Simulation summary

Compound & Space group & System & Method & Remark & Result & expt. \\
\hline
rhombohedral ordered Cd$_{0.2}$Zn$_{0.8}$Se & R3m & (0001) plane strained biaxially by -2.25%, remaining dimensions unchanged & DFT-PBEsol & without LO-TO splitting & highest zone-center phonon 252 cm⁻¹ & - \\
tetragonal barium triselenide & P$\bar{4}$2$_{1}$m & +1.2% uniaxial strain parallel to [100] & PET-MAD-S 1.6 (machine-learned potential) & - & mean lattice thermal conductivity at 300 K 0.858 W/(m K); lattice thermal conductivity across the c axis at 300 K 0.862 W/(m K); lattice thermal conductivity along the c axis at 300 K 0.850 W/(m K); mean lattice thermal conductivity at 300 K with a single isotope of each element 0.860 W/(m K) & unstrained BaSe3 (P-421m): thermal conductivity = 1.07 W/(m K) (polycrystal, 295 K, total thermal conductivity of a semiconductor) \\
Rb2Na2STe & P4mm & - & DFT-PBEsol & - & electron effective mass 0.24 electron masses & - \\
CsKGe2F6 & Pm & - & DFT-r2SCAN & - & density 3.531 g/cm³; mean distance to the nearest neighbour 2.046 Å; lattice constant a 5.035 Å; lattice constant b 5.791 Å; lattice constant c 7.364 Å; β of the conventional cell 109.1 ° & - \\
orthorhombic Zr$_{2}$HgN & Cmcm & - & DFT-PBEsol & - & elastic Debye temperature 345.0 K & - \\
tetragonal BaMn$_{2}$SbAs & I4mm & - & DFT-PBEsol & not the ground state & elastic constant C13 52.69 GPa; elastic constant C33 91.86 GPa; elastic constant C44 49.56 GPa; largest spin moment on one atom 2.125 μB; Poisson's ratio (Hill average) 0.265; longitudinal speed of sound in a polycrystal 4.229 km/s & - \\
orthorhombic ordered Sn$_{0.5}$Ge$_{0.25}$Si$_{0.25}$ & Fmm2 & - & DFT-r2SCAN & - & density of states within about 0.2 eV of the Fermi level 0.069 states/eV per atom & - \\
monoclinic ScClI$_{2}$ & C2/m & - & HSE06+D3 & - & lattice constant a 7.193 Å; lattice constant b 11.77 Å; lattice constant c 7.390 Å; density 3.718 g/cm³; mean distance to the nearest neighbour 2.688 Å; β of the conventional cell 107.4 ° & - \\
hexagonal zinc telluride & P6$_{3}$mc & - & DFT-PBEsol & - & volume 27.9 Å³ per atom & ZnTe (F-43m): volume = 28.22 Å³/atom (diffraction) \\
hexagonal SrNi$_{2}$Al$_{3}$ & P6/mmm & - & SevenNet-l3i5 (machine-learned potential) & - & lowest optical phonon at the zone centre (negative if imaginary) 108.7 cm⁻¹ & - \\
tetragonal arsenic trioxide & P$\bar{4}$2$_{1}$c & - & DFT-r2SCAN & - & lowest optical phonon at the zone centre (negative if imaginary) 10.31 cm⁻¹; mean electronic relative permittivity 3.465; long-wavelength refractive index (mean over directions) 1.861; birefringence (extraordinary less ordinary index) 0.260 & As2O3 (claudetite): refractive index = 1.92 (at 589 nm, anisotropic crystal); As2O3 (claudetite, P21/c): size of the birefringence = 0.14 (greatest minus least index) \\
α-silver aluminate & - & +3% [0001]/[11$\bar{2}$0] shear strain & DFT-PBEsol & - & static dielectric constant 10.8 & - \\
orthorhombic lanthanum monoxide & Fddd & - & DFT-PBEsol & - & volume 24.4 Å³ per atom & - \\
hexagonal NiAg$_{2}$Sn$_{2}$ & P$\bar{6}$m2 & - & DFT-HSE06 & - & formation energy -0.05 eV per atom & - \\
tetragonal CdSn$_{4}$Te$_{5}$ & I4 & - & DFT-r2SCAN & - & lowest optical phonon at the zone centre (negative if imaginary) -25.63 cm⁻¹ & - \\
Hf2Ti3NbN6 & P-6m2 & - & r²SCAN+rVV10 & doubtful: it includes the strain energy of another functional's geometry & formation energy -1.82 eV per atom & - \\
SnGe2Si7 & R3m & - & DFT-PBEsol & - & elastic constant C44 45.20 GPa; Poisson's ratio (Hill average) 0.251; Vickers hardness (empirical estimate) 7.152 GPa; longitudinal speed of sound in a polycrystal 6.372 km/s; transverse speed of sound in a polycrystal 3.674 km/s; elastic Debye temperature 434.8 K & - \\
In3BN2P2 & P-4m2 & +1.5% biaxial strain in the (001) plane, other dimensions held & DFT-HSE06 & - & lowest optical phonon at the zone centre (negative if imaginary) 78.39 cm⁻¹ & - \\
SnPbSeTe & C2 & - & DFT-PBEsol & - & formation energy -0.38 eV per atom & - \\
hexagonal CsBeP & P6$_{3}$/mmc & - & PET-OMAD-S (machine-learned potential) & - & volume 23.3 Å³ per atom & - \\
TaMo3Ni2 & Fmm2 & - & SevenNet-l3i5 (machine-learned potential) & - & volume 14.5 Å³ per atom & - \\
tetragonal In$_{4}$P$_{2}$AsSb & P$\bar{4}$2m & - & MS2 & - & theoretical smallest direct gap 0.156 eV & - \\
rhombohedral Ba$_{2}$LaNbO$_{6}$ & R$\bar{3}$ & - & DFT-r2SCAN & - & static dielectric constant 60.4 & Ba2LaNbO6 (phase not stated): static permittivity = 37.4 (ceramic, at 7.2 GHz) \\
ZnHfO3 & R-3 & - & DFT-HSE06 & - & theoretical smallest direct gap 5.762 eV & - \\
cubic NiAuTe & F$\bar{4}$3m & - & DFT-PBEsol & - & bulk modulus 120 GPa & - \\
TaPt6Al & P4/mmm & - & DFT-HSE06 & without LO-TO splitting & highest zone-center phonon 238 cm⁻¹ & - \\
tetragonal BaIn$_{2}$Ga$_{2}$ & I4/mmm & - & DFT-HSE06 & - & volume 26.1 Å³ per atom & - \\
orthorhombic Sc$_{3}$TiN$_{4}$ & Cmmm & - & DFT-PBEsol & - & density of states within about 0.2 eV of the Fermi level 0.175 states/eV per atom; shear modulus (Hill average) 182.2 GPa; Young's modulus (Hill average) 434.3 GPa; Poisson's ratio (Hill average) 0.192; longitudinal speed of sound in a polycrystal 10.09 km/s; transverse speed of sound in a polycrystal 6.231 km/s & - \\
orthorhombic Nb$_{3}$Ru & Immm & - & DFT-r2SCAN & - & density of states within about 0.2 eV of the Fermi level 0.584 states/eV per atom; mean Fermi velocity 5.568 10⁵ m/s & - \\
tetragonal TaPd$_{2}$Al & P4/mmm & (001) plane strained biaxially by +2%, remaining dimensions unchanged & DFT-HSE06 & - & density of states within about 0.2 eV of the Fermi level 0.511 states/eV per atom; mean Fermi velocity 6.243 10⁵ m/s; energy relative to the unstrained cell 15.10 meV/atom; mean in-plane stress, positive in tension 7.645 GPa & - \\
trigonal sodium aluminum molybdate & P$\bar{3}$m1 & - & DFT-PBEsol & without LO-TO splitting & highest zone-center phonon 993 cm⁻¹ & - \\
tetragonal TiPtNiZn & I$\bar{4}$m2 & -2.25% uniaxial strain parallel to [100] & DFT-r2SCAN & doubtful: the average over energy may be far from the value at the Fermi level itself, and can even change the other way & density of states within about 0.2 eV of the Fermi level 0.458 states/eV per atom & - \\